Within r²SCAN, rock salt GaN with Li on 8.33% of the cation sites and Zr on 16.7% of the cation sites (stress-free, one quasi-random Ga36Zr8Li4N48 cell) (remark: not checked against measurements) is found to have a lattice constant a of 4.322 Å.

AlN in the flat-layer P6_3/mmc-type hexagonal structure (planarity imposed), 8.33% of cation sites occupied by Y (wz (0001) in-plane lattice, ε_∥ = -3%, 1 SQS, Al44Y4N48) was studied in r²SCAN (remark: not checked against measurements), where its lattice constant a equals 3.075 Å and its lattice constant c equals 5.648 Å.

Within PBEsol, zinc-blende-type AlN alloyed with Mg and Ge at cation fractions of 16.7% and 16.7%, respectively (σ = 0, single SQS configuration, Al32Mg8Ge8N48) (remark: not checked against measurements) is found to have a lattice constant a of 4.437 Å.

rutile TiO2 with 2 Ti replaced by Al and 1 oxygen vacancy in a supercell of 8 formula units ((001) film with in-plane lattice fixed to RuO2, most favorable arrangement found, space group Cm, No. 8, a ≤ b in the ideal rutile frame) was studied in r2SCAN+rVV10 (remark: not checked against measurements; the film keeps a shear from its dopants' order), where its lattice constant a equals 4.467 Å, its lattice constant b equals 4.467 Å and its lattice constant c equals 2.985 Å.

layered hexagonal (held flat) AlN with Fe on 4.17% of the cation sites (stress-free, one quasi-random Al46Fe2N48 cell) was studied in PBEsol (remark: not checked against measurements), where its lattice constant a equals 3.305 Å and its lattice constant c equals 4.155 Å.

Within HSE06, polar orthorhombic (Pca21) ZrO2 with Y on 3.12% of the cation sites and H on 1.56% of the anion sites (stress-free, one quasi-random Zr31YO63H cell) (remark: not checked against measurements) is found to have a lattice constant a of 5.271 Å, a lattice constant b of 5.064 Å and a lattice constant c of 5.093 Å.

In the lab, BAs (zinc blende, F-43m) at ambient pressure shows a = 4.774 Å (single crystal, 100 K, single-crystal XRD). Within r²SCAN, BAs (F-43m) (under a constant hydrostatic pressure of 8 GPa) is found to have a lattice constant a of 4.704 Å.

polar orthorhombic (Pca21) Hf0.25Zr0.75O2 with Mg on 6.25% of the cation sites and compensating vacancies on 3.12% of the O sites (stress-free, one quasi-random Zr23Hf7Mg2O62 cell) was studied in HSE06 (remark: not checked against measurements), where its lattice constant a equals 5.232 Å, its lattice constant b equals 5.057 Å and its lattice constant c equals 5.090 Å.

ZB Zn0.67Mg0.33O containing yttrium dopants on 12.5% of cation sites and compensating cation vacancies at a site fraction of 6.25% (σ = 0, single SQS configuration, Zn23Mg16Y6O48) was studied in LDA (remark: not checked against measurements), where its lattice constant a equals 4.536 Å.

layered hexagonal (held flat) AlN with Mg on 8.33% of the cation sites and Hf on 8.33% of the cation sites (clamped to the wurtzite phase's (0001) plane at +1% biaxial strain, one quasi-random Al40Mg4Hf4N48 cell) was studied in r2SCAN+rVV10 (remark: not checked against measurements), where its lattice constant a equals 3.203 Å and its lattice constant c equals 4.418 Å.

Within LDA, Sr-Hf co-doped h-BN-like GaN (12.5% Sr, 12.5% Hf of cation sites), constrained to be planar (σ = 0, single SQS configuration, Ga36Sr6Hf6N48) (remark: not checked against measurements) is found to have a lattice constant a of 3.451 Å and a lattice constant c of 4.701 Å.

Within PBEsol, zinc-blende-type Al0.75Sc0.25N alloyed with Ca and Ti at cation fractions of 8.33% and 8.33%, respectively (σ = 0, single SQS configuration, Al28Sc12Ti4Ca4N48) (remark: not checked against measurements) is found to have a lattice constant a of 4.578 Å.

Within r2SCAN+rVV10, Sr-Zr co-doped h-BN-like GaN (12.5% Sr, 12.5% Zr of cation sites), constrained to be planar (σ = 0, single SQS configuration, Ga36Sr6Zr6N48) (remark: not checked against measurements) is found to have a lattice constant a of 3.480 Å and a lattice constant c of 4.778 Å.

halite-type ZnO with cobalt replacing 16.7% of the host cations (σ = 0, single SQS configuration, Zn40Co8O48) was studied in r2SCAN+rVV10 (remark: not checked against measurements), where its lattice constant a equals 4.251 Å.

Within LDA, ZnO in the flat-layer P6_3/mmc-type hexagonal structure (planarity imposed), 8.33% of cation sites occupied by Be (wz (0001) in-plane lattice, ε_∥ = 0%, 1 SQS, Zn44Be4O48) (remark: not checked against measurements) is found to have a lattice constant a of 3.141 Å and a lattice constant c of 4.913 Å.

Within PBEsol, Sr-Zr co-doped h-BN-like AlN (4.17% Sr, 4.17% Zr of cation sites), constrained to be planar (σ = 0, single SQS configuration, Al44Sr2Zr2N48) (remark: not checked against measurements) is found to have a lattice constant a of 3.358 Å and a lattice constant c of 4.243 Å.